Simulation summary

At the Stillinger-Weber (force field) level, trigonal Cd₃SSeTe (#156) shows a mean atomic volume of 28.6 Å3/atom. At the GGA-PBE level, TiO2 (P42/nmc) shows a mean atomic volume of 10.2 Å3/atom. Measurements on TiO2 (P42/mnm) find a volume of 10.39 Å³/atom (diffraction). According to PET-MAD-S 1.6 (machine-learned potential), rhombohedral MgZnO₂ (#160) has a mean atomic volume of 11.8 Å3/atom. According to r2SCAN+D3(BJ), InP (indium(III) phosphide) (-1.5% uniaxial strain along [110]) has a mean atomic volume of 25.2 Å3/atom. In the lab, unstrained InP (F-43m) shows a volume of 25.41 Å³/atom (diffraction). According to GGA-PBE, trigonal MoHfC₂ (#164) has a mean atomic volume of 12.0 Å3/atom. According to GGA-PBEsol, cubic Ca₄Te₃Se (#221) has a mean atomic volume of 29.8 Å3/atom. According to r²SCAN, tetragonal RbCu₄Te₃ (#123) (+4.5% biaxial strain in the (001) plane) has a mean atomic volume of 24.6 Å3/atom. According to GGA-PBEsol, Ba2CaNb3O9 (Cmmm) (-1% uniaxial strain along [100]) has a mean atomic volume of 13.2 Å3/atom. According to GGA-PBEsol, orthorhombic PdSn₄ (#68) (-1% uniaxial strain along [001]) has a mean atomic volume of 23.5 Å3/atom. Measurements on unstrained PdSn4 (Ccce) find a volume of 23.55 Å³/atom (diffraction). According to GGA-PBE, tetragonal NaMgAs (#129) (+0.75% uniaxial strain along [001]) has a mean atomic volume of 23.5 Å3/atom. Experiment gives unstrained NaMgAs (P4/nmm) a volume of 23.18 Å³/atom (diffraction). According to EAM (force field), Ti (Im-3m) has a mean atomic volume of 17.8 Å3/atom. Experiment gives Ti (Im-3m) a volume of 17.68 Å³/atom (298 K, diffraction). At the rev-vdW-DF2 level, W2SSeTe2 (P3m1) shows a mean atomic volume of 22.1 Å3/atom.